Calculations on Y2In3AlN6 in Cm with WC yield an electron effective mass m* of 0.09 m₀. Calculations on Ba3Ti2PbO9 in Amm2, orthorhombic with PBE yield an electron effective mass m* of 0.55 m₀. Calculations on Y3Sc2BN6 in P2/m, monoclinic with r²SCAN yield an electron effective mass m* of 0.30 m₀. With PBEsol, we obtain for LaScAl2O6 in P-3m1, trigonal an electron effective mass m* of 0.41 m₀. With RPBE+D3, we obtain for InSbCl3I3 in P3, trigonal (on the lattice of BiSbCl3I3) (remark: doubtful) an electron effective mass m* of 0.92 m₀. Calculations on CsAgF2 in P4/mmm, tetragonal with r²SCAN+D3(BJ) yield an electron effective mass m* of 0.46 m₀. Calculations on paraelectric LiNbO3 (+3% uniaxial strain along [1-100], other dimensions held) with PBEsol (remark: doubtful) yield an electron effective mass m* of 0.56 m₀. With PBE+D3(BJ), we obtain for 3R-WS2 in R3m (-3.6% biaxial strain in the (0001) plane) an electron effective mass m* of 0.43 m₀. Calculations on K8Te3Se in Pm-3m, cubic with PBEsol yield an electron effective mass m* of 0.30 m₀. Experiment gives SrTiO3 (Pm-3m) an electron mass of 1.5 mₑ (a cyclotron mass, at a low temperature, by quantum oscillations, on electron-doped single crystals). Calculations on cubic SrTiO3 in Pm-3m, cubic (at 10 GPa) with LDA yield an electron effective mass m* of 0.50 m₀. With PBEsol, we obtain for Sn2ZrTiO6 in P4mm (remark: doubtful) an electron effective mass m* of 0.94 m₀. With GLLB-SC, we obtain for AlBN2 in P3m1, trigonal (+2% biaxial strain in the (0001) plane) an electron effective mass m* of 0.38 m₀. With r²SCAN, we obtain for an isolated sheet of ZrSSe (-1.5% biaxial strain in its plane) an electron effective mass m* of 0.43 m₀. Calculations on GeSiAs2O in Cc, monoclinic (-3.6% biaxial strain in the (100) plane) with r²SCAN yield an electron effective mass m* of 0.30 m₀. With r²SCAN, we obtain for CsCl-type CsBr (at 2 GPa) an electron effective mass m* of 0.51 m₀. With PBEsol, we obtain for Sn4S5Se3 in Cm, monoclinic (-1.5% biaxial strain in the (100) plane) (remark: doubtful: the gap is so narrow that the bands may be inverted) an electron effective mass m* of 0.35 m₀.